r²SCAN predicts that tetragonal CaSc4 [I4/mmm] has a bare plasma frequency ωpl of 1.83 eV, an rms Fermi velocity ⟨v_F²⟩^(1/2) of 2.82 ×10⁵ m/s, a product of electrical resistivity ρ and carrier mean free path λ of 43.6 ×10⁻¹⁶ Ω m², a lowest Drude plasma frequency of 0.41 eV, a plasma frequency along the direction where it is highest of 2.22 eV and a product of resistivity and electron mean free path along the most favourable axis of 29.6 ×10⁻¹⁶ Ω m². r²SCAN predicts that monoclinic Hg2VO3(PO4) [Cm] has a V/N of 14 A^3/atom. r²SCAN gives rhombohedral La6PtO12 [R-3] a site-projected magnetic moment of Pt of 0.62 μB. r²SCAN gives rhombohedral Ca4Ag2Zn [R-3m] an Im ε_inter at ħω = 0.5 eV of 86, an Im ε_inter at ħω = 0.75 eV of 68, an Im ε_inter at ħω = 1 eV of 35, an Im ε_inter at ħω = 1.25 eV of 18, an Im ε_inter at ħω = 1.5 eV of 10 and an Im ε_inter at ħω = 2 eV of 4.1. r²SCAN predicts that LaY2Ge4 [Immm] has an average Bader volume per La atom of 23.2 Å3, an average Bader volume per Y atom of 17.0 Å3 and an average Bader volume per Ge atom of 26.2 Å3. r²SCAN + spin-orbit coupling gives CsBSe3 [P21/c] a spin splitting of the valence band of 0.00 meV, a coefficient α of the SOC-induced valence-band spin splitting of 0.00 eV Å, a spin-orbit-induced spin splitting in the conduction band of 0.00 meV and a conduction band spin splitting parameter αc of 0.00 eV Å. r²SCAN+rVV10 predicts that triclinic C14H16N2O8Zn [P-1] has a 2p orbital population per C atom (occupied states) of 2.6, a normalized first moment of the occupied C 2p projected density of states about the VBM of -5.32 eV, a 2p orbital population per O atom (occupied states) of 4.8 and a normalized first moment of the occupied O 2p projected density of states about the VBM of -3.48 eV. r²SCAN+rVV10 predicts that orthorhombic HgCdSe2 [Pmn2_1] has a dE_g/dP of 31.6 meV/GPa, a calculated dE_g/d ln V of -1.70 eV, a calculated rate of change of the minimum vertical gap with the natural logarithm of volume of -1.70 eV and a bulk modulus under hydrostatic loading of 53.7 GPa. r²SCAN+U predicts that SmCrTeO6 [P-31c] has a ratio of bulk modulus to shear modulus of 2.14, a longitudinal speed of sound of 6.46 km/s, a shear sound velocity of 3.46 km/s, a vm of 3.87 km/s, a Debye temperature of 493 K and a κph,min of 1.4 W/m-K. r²SCAN gives orthorhombic Y2C [Cmcm] a V/N of 24 A^3/atom. As measured, Y2C (R-3m) has a volume of 22.71 Å³/atom (diffraction). r²SCAN + spin-orbit coupling predicts that orthorhombic RbAgH2Br4 [I222] has a spin splitting of the valence band of 29 meV, a coefficient α of the SOC-induced valence-band spin splitting of 0.24 eV Å and a spin-orbit-induced spin splitting in the conduction band of 0.00 meV. r²SCAN gives monoclinic Mg2CuGe2 [C2/m] a Cu 3d PDOS at EF (states/eV/Cu atom) of 0.11, a Ge 4s PDOS at EF (states/eV/Ge atom) of 0.032 and a Ge 4p PDOS at EF (states/eV/Ge atom) of 0.41. r²SCAN predicts that tetragonal YNi4B2 [P4_2/mnm] has a 4d orbital population per Y atom (occupied states) of 2.3, an EF-referenced center of mass of the occupied Y 4d partial DOS of -3.47 eV, a 3d orbital population per Ni atom (occupied states) of 8.8, an EF-referenced center of mass of the occupied Ni 3d partial DOS of -2.29 eV, a 2p orbital population per B atom (occupied states) of 2.7 and an EF-referenced center of mass of the occupied B 2p partial DOS of -3.76 eV. r²SCAN+rVV10 gives monoclinic Sn4SiAs6 [Cc] a calculated band gap Eg of 0.0 eV. r²SCAN+rVV10 predicts that triclinic C15H6F3NO6S [P-1] has a modulus of the sulfur nuclear quadrupole coupling e²Qq/h of 12.3 MHz and a highest pure quadrupole resonance frequency of sulfur of 6.40 MHz. r²SCAN predicts that rhombohedral Na4ScRh3O8 [R-3m] has a V/N of 11 A^3/atom.